Calculated properties

r2SCAN meta-GGA gives Ag2ZnGeTe4 (I-4) a theoretical maximum gap around the Fermi energy of 0.617 eV and a theoretical HOMO-LUMO energy gap ΔEHL of 0.412 eV.

RS-DDH gives Ag2CrGaO4 (C2/m, No. 12) a theoretical maximum gap around the Fermi energy of 2.107 eV, a theoretical HOMO-LUMO energy gap ΔEHL of 2.107 eV and a maximum local spin moment of 2.582 μ_B.

PBEsol0 predicts that Si(Sn) (site 3 of 3) in ordered Sn0.1875Ge0.8125 (Cm, No. 8) (site fraction 1/6) has a theoretical maximum gap around the Fermi energy of 0.503 eV and a theoretical HOMO-LUMO energy gap ΔEHL of 0.503 eV.

SCAN+rVV10 predicts that ordered WS1.5Se0.5 (P1, No. 1) has a theoretical maximum gap around the Fermi energy of 1.151 eV and a theoretical HOMO-LUMO energy gap ΔEHL of 1.151 eV.

HSE06 hybrid DFT predicts that ordered Si0.5Ge0.1Sn0.4 (I-4m2, No. 119) has a theoretical maximum gap around the Fermi energy of 0.809 eV and a theoretical HOMO-LUMO energy gap ΔEHL of 0.809 eV.

DD-RSH-CAM predicts that Ge substituting for Ga in GaNbO4 (I-4) (1 in 4) has a theoretical maximum gap around the Fermi energy of 5.647 eV, a theoretical HOMO-LUMO energy gap ΔEHL of 3.210 eV, a net μ_spin per cell of 1 μ_B and a maximum local spin moment of 0.304 μ_B.

TASK gives Cl substituting for Se (site 3 of 3) in Li2Ta2Se3S (P3m1) (1 in 12) a theoretical maximum gap around the Fermi energy of 0.947 eV and a theoretical HOMO-LUMO energy gap ΔEHL of 0.000 eV.

HISS predicts that Fe(Cr) in CrHfCN (Cm, No. 8) (site fraction 1/8) (remark: doubtful: a hybrid seldom loses a moment, so this one has probably kept a false state from its start) has a theoretical maximum gap around the Fermi energy of 0.418 eV, a theoretical HOMO-LUMO energy gap ΔEHL of 0.418 eV, a net μ_spin per cell of 0.000 μ_B and a maximum local spin moment of 2.912 μ_B.

When In0.2Ga0.8N (alloy, P63mc) is measured, the band gap is 2.66 eV (film, 45 nm, band-edge photoluminescence peak). CAM-B3LYP predicts that ordered In0.2Ga0.8N (Cm, No. 8) has a theoretical maximum gap around the Fermi energy of 5.203 eV and a theoretical HOMO-LUMO energy gap ΔEHL of 5.203 eV.

DFT-LDA gives Al(Ge) (site 2 of 6) in ordered Ge0.75Si0.25 (C2/m, No. 12) (4.17% Al-doped) a theoretical maximum gap around the Fermi energy of 0.264 eV and a theoretical HOMO-LUMO energy gap ΔEHL of 0.000 eV.

Experimentally, FeSi (P213) has a band gap of 0.06 eV (B20, approximate value). r2SCAN+SOC predicts that B20 iron monosilicide has a theoretical maximum gap around the Fermi energy of 0.290 eV and a theoretical HOMO-LUMO energy gap ΔEHL of 0.290 eV.

DSH predicts that Mo(Mg) in magnesium sesquicarbide (Mg2C3) (Pnnm, No. 58) (site fraction 1/16) has a theoretical maximum gap around the Fermi energy of 1.908 eV and a theoretical HOMO-LUMO energy gap ΔEHL of 1.908 eV.

HSE06 hybrid DFT gives LaTiP2O8 (C2) (remark: doubtful) a theoretical maximum gap around the Fermi energy of 3.224 eV.

RS-DDH gives neutral V(Cl) in AlSCl (P2_1/m, No. 11) (48-atom host supercell) a theoretical maximum gap around the Fermi energy of 3.369 eV, a theoretical HOMO-LUMO energy gap ΔEHL of 3.369 eV, a net μ_spin per cell of 1 μ_B and a maximum local spin moment of 0.290 μ_B.

When undoped MgSiO3 (enstatite, Pbca) is measured, the band gap is 8.8 eV (300 K, normal-incidence specular reflectance). HSE06 hybrid DFT predicts that Sn(Si) in bridgmanite (magnesium metasilicate) (Pnma, No. 62) (12.5% Sn-doped) has a theoretical maximum gap around the Fermi energy of 6.979 eV and a theoretical HOMO-LUMO energy gap ΔEHL of 6.979 eV.

DSH predicts that YMn3Al4O12 (Im-3) (remark: not the ground state) has a theoretical maximum gap around the Fermi energy of 5.450 eV, a theoretical HOMO-LUMO energy gap ΔEHL of 5.450 eV and a maximum local spin moment of 3.965 μ_B.